Computed values

At the PBEsol level, WN2 [Fd-3m] shows a mean atomic volume of 25.8 A^3/atom. In experiments on WN2 (R-3m), the volume is 13.18 Å³/atom (diffraction).
According to LDA, BeSe [P-3m1, trigonal] has a mean atomic volume of 17.5 A^3/atom.
At the PET-MAD-S 1.6 (machine-learned potential) level, Zr8Se3S [Imm2] shows a mean atomic volume of 21.7 A^3/atom.
According to vdW-DF3-opt1, NbCuAl [P63/mmc] has a mean atomic volume of 14.8 A^3/atom.
At the AM05 level, Ga2AlN3 [P63mc] shows a mean atomic volume of 11.1 A^3/atom.
According to r2SCAN, CsZn2GaSe4 [I222, orthorhombic] has a mean atomic volume of 31.3 A^3/atom.
According to HSE06, CdGa4Bi4O [R3m, rhombohedral] has a mean atomic volume of 29.0 A^3/atom.
According to r²SCAN+D3(BJ), ordered In1.5Al0.5O3 [R-3, rhombohedral] has a mean atomic volume of 11.7 A^3/atom.
According to r²SCAN+SOC, YAgIn5 [P4/mmm, tetragonal] has a mean atomic volume of 24.5 A^3/atom.
According to rMS-RPBEl, hcp Ag [P63/mmc] has a mean atomic volume of 17.3 A^3/atom. Measurements on it find a volume of 17.81 Å³/atom (diffraction).
At the HSE06 level, Sr2Mn2SnGe [Imma, orthorhombic] (remark: not the ground state; doubtful) shows a mean atomic volume of 27.4 A^3/atom.
According to SevenNet-0 (machine-learned potential), Sr2RuTlO6 [Fm-3m, cubic] (remark: not the ground state) has a mean atomic volume of 14.5 A^3/atom.